ZrIrSi (Pnma): calculated and measured properties

Band gap
- calculated, r2SCAN+rVV10: 0.00 eV
- calculated, DFT-LDA: 0.00 eV
- calculated, HSE: 0.00 eV
- calculated, WC: 0.00 eV
- calculated, r²SCAN: 0.00 eV
- calculated, rSCAN: 0.00 eV
- calculated, HISS: 0.00 eV
- calculated, GGA-PBEsol: 0.00 eV
- calculated, rev-vdW-DF2: 0.00 eV
- calculated, mBEEF: 0.00 eV
- calculated, BLYP: 0.00 eV
- calculated, GGA-PBE: 0.00 eV
- calculated, optB88-vdW: 0.00 eV
- calculated, HISS+SOC: 0.00 eV
- experiment: 0 eV (a metal, no gap)

Superconducting temperature
- calculated, isotropic Eliashberg theory in PBEsol: 2.5 K
- calculated, r²SCAN: 4.6 K
- calculated, isotropic Eliashberg theory in r2SCAN: 4.6 K
- calculated, r2SCAN, by Allen and Dynes formula: 5.2 K
- calculated, PBEsol with spin–orbit coupling, by Allen and Dynes formula: 2.5 K
- calculated, anisotropic Eliashberg theory in PBEsol: 2.7 K
- calculated, anisotropic Eliashberg theory in r2SCAN: 4.8 K
- calculated, PBEsol with spin–orbit coupling, by McMillan's formula: 2.5 K
- calculated, r2SCAN, by McMillan's formula: 5 K
- calculated, PBEsol with spin–orbit coupling: 2.2 K
- experiment: 2.04 K (C37 (Co2Si type))
- experiment: 1.7 K (from the electrical resistivity, on a polycrystal)